Calculated properties

RhPdSi₂ (space group P2₁/m) | r²SCAN | formation enthalpy -0.70 eV/atom
LaFeCoP₂ (space group I4̄m2) | r²SCAN | formation enthalpy -0.95 eV/atom
Ac₂Pt (space group Pnma) | r²SCAN | formation enthalpy -0.84 eV/atom
Sr₃V₂O₈ (space group R3̄m) | r2SCAN+rVV10 | formation enthalpy -3.18 eV/atom
Sr₃Sc₂O₅Br₂ (space group I4/mmm) | r2SCAN+rVV10 | formation enthalpy -3.31 eV/atom
Sr2MnFeO6 (space group P-6m2) | r2SCAN+U | formation enthalpy -2.34 eV/atom
Sc2CBr2 (space group R-3m) | optB86b-vdW | formation enthalpy -1.25 eV/atom
Y₃Nb₂Si₃ (space group P6₃/mcm) | r²SCAN | formation enthalpy -0.66 eV/atom
UWO6 (space group P4) | r²SCAN | formation enthalpy -2.74 eV/atom
Ba₂NdCu₃O₆ (space group P4/mmm) | r²SCAN | formation enthalpy -2.09 eV/atom
Na2MgZnH6 (space group P21/c) | r²SCAN | formation enthalpy -0.18 eV/atom
fluorite-type BaBr₂ | r²SCAN | formation enthalpy -2.54 eV/atom [measured: BaBr2 (Pnma): formation enthalpy -757.8 kJ/mol (298.15 K, evaluated thermochemical table)]
CaNiH₃ (space group Pm3̄m) | r2SCAN+rVV10 | formation enthalpy -0.54 eV/atom
Li₆TlSbO₆ (space group R3̄m) | r²SCAN | formation enthalpy -1.88 eV/atom
Lu₃O₃SCl (space group R3̄m) | r2SCAN+rVV10 | formation enthalpy -3.49 eV/atom
Ag₃ICl₂ (space group Cmcm) | r2SCAN+rVV10 | formation enthalpy -0.52 eV/atom
MoPt2-type VPt₂ (space group Immm) | PBE | formation enthalpy -0.56 eV/atom [measured: formation enthalpy -111.6 kJ/mol, or -0.3856 eV/atom (direct synthesis calorimetry at 1473 K)]
Li₉Rh₁₁Ga₂₄ (space group C2/m) | r²SCAN | formation enthalpy -0.52 eV/atom
NbGeSb (space group P4/nmm) | r²SCAN | formation enthalpy -0.37 eV/atom
MgAgAs-type YAuPb | r2SCAN+rVV10 | formation enthalpy -0.81 eV/atom
La₂PdAu (space group Pmma) | r²SCAN | formation enthalpy -0.87 eV/atom
PtCdSi (space group P4/nmm) | r²SCAN | formation enthalpy -0.47 eV/atom
BiSCl (space group P2₁/m) | r2SCAN+rVV10 | formation enthalpy -0.80 eV/atom [measured: BiSCl (Pnma): formation enthalpy -208 kJ/mol, or -0.717 eV per atom (give or take 0.023, at 298 K, from decomposition pressures)]
Li2AlON (space group P63mc) | r²SCAN | formation enthalpy -1.79 eV/atom